At the r2SCAN+U level, CaMnAmTiO6 (space group No. 7) shows a volume per atom of 11.5 Å3/atom. According to r²SCAN, Rh2AgB (space group No. 164) has a volume per atom of 13.2 Å3/atom. According to r2SCAN+U, NaNp2F8 (space group C2/m) has a volume per atom of 12.7 Å3/atom. According to r²SCAN, CaRu4Ge6 (space group No. 121) has a volume per atom of 17.5 Å3/atom. At the r²SCAN level, La3Rh7As4 (space group C2/m) shows a volume per atom of 18.1 Å3/atom. According to r2SCAN+U+rVV10, CsLi2Cu2Br6 (space group No. 12) has a volume per atom of 25.7 Å3/atom. At the r²SCAN level, Bi2O3 (space group No. 6) shows a volume per atom of 17.4 Å3/atom. When Bi2O3 (P-421c) is measured, the volume is 16.91 Å³/atom (diffraction). At the r²SCAN level, Ta6Mo3Ir (space group No. 11) shows a volume per atom of 16.7 Å3/atom.